Computed values

## C14H4S12 (P2_1, #4), uniaxial [100] strain of -1.6%
HSE06+D3 results
average volume per atom: 16.6 Å³ per atom
measured: unstrained C14H4S12 (P21): volume 16.21 Å³/atom (210 K, diffraction)